Simulation summary

revPBE run on rock-salt ZrN (space group Fm-3m) finished: formation energy from the elements = -1.6 eV per atom [experiment: formation enthalpy = -87 kcal/mol (298 K)]
DFT (LDA) run on monoclinic SmPO4 (space group P21/c) finished: formation energy from the elements = -3.4 eV per atom [experiment: formation enthalpy = -1966 kJ/mol (monazite, powder, 298.15 K, high temperature drop solution calorimetry)]
B3LYP run on marcasite-type CrSb2 finished: Debye temperature θ_D = 272 K [experiment: Debye temperature = 281 K (orthorhombic marcasite, single crystal, calorimetric, heat capacity)]
r²SCAN+D4 run on orthorhombic V4Ag11KO16 (space group Pbca) finished: formation energy from the elements = -1.4 eV per atom